Calculated properties

crystal & symmetry & case & theory & result & observed \\
\hline
monoclinic ordered PbS$_{0.625}$Se$_{0.375}$ & Cm & Sb at the Se position (site 3 of 3), x_Sb = 16.7% & r2SCAN meta-GGA & calculated widest gap near the Fermi level 0.397 eV; calculated gap between filled and empty levels 0.000 eV & - \\
Cd2Hg2SSe3 & Pm & - & HSE06 hybrid DFT & calculated widest gap near the Fermi level 0.663 eV; calculated gap between filled and empty levels 0.663 eV & - \\
tetragonal distrontium stannate & P4$_{2}$/ncm & - & DFT (PBEsol) & calculated widest gap near the Fermi level 2.921 eV; calculated gap between filled and empty levels 2.921 eV & Sr2SnO4 (Cmce): optical gap = 4.6 eV (roughly, at an unstated temperature, by optical absorption) \\
cubic trilithium niobate & I$\bar{4}$3m & - & HSE06 hybrid DFT & calculated widest gap near the Fermi level 5.646 eV; calculated gap between filled and empty levels 5.646 eV & - \\
orthorhombic magnesium selenide & Pmmn & Ag at the Mg position (site 2 of 2), 1 of 24 replaced & DD-r²SCANH & calculated widest gap near the Fermi level 2.495 eV; calculated gap between filled and empty levels 1.635 eV; net spin moment of the cell 1 μB; largest spin moment on one atom 0.202 μB & undoped MgSe (zinc blende, F-43m): band gap = 4.05 eV (300 K) \\
rhombohedral Li$_{7}$TaO$_{6}$ & R3 & Fe at the Li position (site 1 of 3), 1 of 28 replaced & HSE06 hybrid DFT & calculated widest gap near the Fermi level 2.059 eV; calculated gap between filled and empty levels 1.413 eV; net spin moment of the cell 3 μB; largest spin moment on one atom 3.062 μB & - \\
orthorhombic Al$_{6}$PAs$_{5}$ & C222 & Ga at the Al position (next to 3 As and 1 P), 1 of 12 replaced & DD-RSH-CAM & calculated widest gap near the Fermi level 2.176 eV; calculated gap between filled and empty levels 2.176 eV & - \\
orthorhombic Ga$_{2}$Al$_{3}$As$_{3}$Sb$_{2}$ & Imm2 & - & PBE0 & calculated widest gap near the Fermi level 2.004 eV; calculated gap between filled and empty levels 2.004 eV & - \\
rhombohedral stannic sulfide & R$\bar{3}$m & Be at the Sn position (site 2 of 2), 1 of 12 replaced & r²SCAN+D3(BJ) & calculated widest gap near the Fermi level 1.293 eV; calculated gap between filled and empty levels 1.293 eV & undoped SnS2 (CdI2 type, P-3m1): band gap = 2.22 eV (single crystal, 300 K, indirect, allowed transitions, optical absorption) \\
Ga5Al2Sb7 & I-4m2 & - & HISS & calculated widest gap near the Fermi level 1.497 eV; calculated gap between filled and empty levels 1.497 eV & - \\
trigonal dimagnesium silicate & P$\bar{3}$m1 & In at the Si position, x_In = 25% & r²SCAN+D3(BJ)-ATM & calculated widest gap near the Fermi level 4.282 eV; calculated gap between filled and empty levels 0.000 eV & undoped Mg2SiO4 (forsterite, Pnma): band gap = 8.7 eV (300 K, normal-incidence specular reflectance) \\
monoclinic CsClF$_{2}$ & C2/m & - & r2SCAN meta-GGA & calculated widest gap near the Fermi level 4.162 eV; calculated gap between filled and empty levels 4.162 eV & - \\
ordered Sn$_{0.5}$Ge$_{0.5}$Te & - & two-dimensional structure & HSE06 hybrid DFT & calculated widest gap near the Fermi level 1.273 eV; calculated gap between filled and empty levels 1.273 eV & - \\
alpha-OsP4 & P21/c & Ru substituting for Os, 1 in 6 & r2SCAN meta-GGA & calculated widest gap near the Fermi level 0.882 eV; calculated gap between filled and empty levels 0.882 eV & undoped OsP4 (r, CdP4 type, P21/c): band gap = 0.4 eV (powder, 300 to 500 K, thermal gap, twice the resistivity activation energy, resistivity vs temperature) \\
hexagonal trimagnesium dinitride & P6$_{3}$/mmc & C at the N position (5-fold site), 1 of 28 replaced & rev-vdW-DF2 & calculated widest gap near the Fermi level 0.770 eV; calculated gap between filled and empty levels 0.000 eV & undoped Mg3N2 (Ia-3): band gap = 2.8 eV \\
hexagonal β-CuCNS & - & Br at the N position, 1 of 8 replaced & HSE06 hybrid DFT & calculated widest gap near the Fermi level 1.984 eV; calculated gap between filled and empty levels 1.984 eV & undoped CuCNS (P63mc): band gap = 3.6 eV \\